First-principles data

| Formula | Symmetry | Case | experiment | Functional | Remark | Result |
|---|---|---|---|---|---|---|
| PbSb2O6-type SrSb2O6 | P-31m | - | - | PBEsol | - | energy of formation -1.95 eV per atom |
| Ca4Ru3IrGa2Si2 | Fmm2, no. 42 | - | - | PBEsol | - | energy of formation -0.56 eV per atom |
| Mg2Lu3In | P-3m1 | - | - | MACE-MPA-0 (machine-learned potential) | - | bulk modulus 52 GPa |
| PdNiB2 | Pmn21, no. 31 | - | - | HSE06 | - | energy of formation -0.12 eV per atom |
| Y2PtAu | Amm2, no. 38 | keeping the Y2PtCu lattice | - | r2SCAN | - | calculated band gap 0.00 eV |
| Nb2Ru | P-3m1, no. 164 | - | - | r2SCAN | - | energy of formation -0.28 eV per atom |
| chalcopyrite CdGeP2 | I-42d | -1% biaxial strain in the (001) plane | unstrained CdGeP2 (I-42d): volume 22.15 Å³/atom (diffraction) | PBE0 | - | volume 22.2 Å³ per atom |
| Sr2Ca2Cd2P2BiSb | Cm, no. 8 | - | - | r2SCAN | - | mean electron mass 0.16 electron masses |
| Ti2CN | P3m1 | - | - | r2SCAN | - | density of states within about 0.4 eV of the Fermi level 0.299 states/eV per atom |
| GaAl2BAs4 | R3m, no. 160 | - | - | PBEsol | - | shear modulus (Hill average) 45.50 GPa; Young's modulus (Hill average) 114.5 GPa; elastic constant C11 137.9 GPa; elastic constant C12 45.67 GPa; elastic constant C13 41.70 GPa |
| Cs2KAlCl6 | Fm-3m | - | - | PET-OMAD-S (machine-learned potential) | without LO-TO splitting | top optical phonon 345 cm⁻¹ |
| Ti2Ru4AgAl3 | P4mm, no. 99 | - | - | r²SCAN+rVV10 | - | density of states within about 0.2 eV of the Fermi level 0.381 states/eV per atom |
| CdZn3Se2STe | Cm, no. 8 | - | - | HSE06 | without LO-TO splitting | top optical phonon 266 cm⁻¹ |
| Sb4O2S2TeSe | Cm, no. 8 | - | - | r²SCAN+D3(BJ) | without LO-TO splitting | top optical phonon 594 cm⁻¹ |
| GaBP2 | P3m1, no. 156 | (10-10)-plane biaxial strain: +2.4%, cell clamped out of plane | - | HSE06 | - | calculated band gap 0.90 eV |
| IrCu2Al | P2/m | - | - | LDA | - | volume 12.4 Å³ per atom |
| Mn3CrAl2B4 | Cm, no. 8 | - | - | PET-OMat-S (machine-learned potential) | - | shear modulus (Hill average) 142.0 GPa; Young's modulus (Hill average) 349.0 GPa; highest zone-centre vibration of the computed cell 900.5 cm⁻¹; energy of mixing from Mn2AlB2 and Cr2AlB2 in the Cmmm structure -1.7 meV/atom; Poisson's ratio (Hill average) 0.229; longitudinal speed of sound in a polycrystal 8.418 km/s |
| Mg2GeO4 | Fd-3m, no. 227 | +3% strain along the [001] axis, no transverse cell relaxation | Mg2GeO4 (spinel, Fd-3m): optical gap 5.1 eV (film, spectroscopic ellipsometry) | vdW-DF2 | - | calculated smallest direct gap 2.459 eV |
| CaWO4 | I41/a | -1% uniaxial strain along [001] | - | r2SCAN | - | mean transverse strain 0.233 % |
| BaAu2SiTe3Se | P1 | -1.6% uniaxial strain along [100] | - | HSE06 | - | volume 32.5 Å³ per atom |
| CaTi2S5 | C2, no. 5 | - | - | r²SCAN+rVV10 | - | calculated smallest direct gap 0.871 eV |
| BeCu2SiTe4 | I-42m, no. 121 | - | - | sX-LDA | - | calculated band gap 0.61 eV |
| WNbCSn | P-6m2, no. 187 | - | - | r2SCAN | - | energy of formation -0.13 eV per atom |
| SrBiAsO6 | P312, no. 149 | +1.2% isotropic strain within the (0001) plane | - | r2SCAN | - | energy relative to the unstrained cell 3.604 meV/atom; mean in-plane stress, positive in tension 3.345 GPa |